| compound | space group | case | experimental value | functional | ionization potential [eV] |
|---|---|---|---|---|---|
| tetragonal thorium germanate (001) surface | #88 | 11.5 Å film | - | HSE06 | 7.85 |
| hexagonal gallium(II) sulfide | - | sheet, 2 layers | GaS (P63/mmc): ionisation energy 6.5 eV | r²SCAN | 6.19 |
| alpha-germanium selenide | #62 | sheet, 3 layers | GeSe (orthorhombic layered, Pnma): ionisation energy 5.48 eV (XPS) | HSE06@PBE | 4.80 |
| wurtzite SiGe (10-10) surface | - | 13.6 Å film, hydrogen-capped | - | HSE06@PBE | 4.69 |
| paraguanajuatite (bismuth(III) selenide) | - | sheet, 1 layer | - | LDA | 5.96 |
| monoclinic Cd<sub>5</sub>HgS<sub>6</sub> (010) surface | #8 | 12.6 Å film | - | PBE | 5.86 |
| tin dioxide | - | (100) film, about 7 Å thick, with S for the outermost O | - | PBE0@PBE | 7.09 |
| arsenolamprite (arsenic) | - | sheet, 2 layers | - | r2SCAN+D3(BJ) | 4.63 |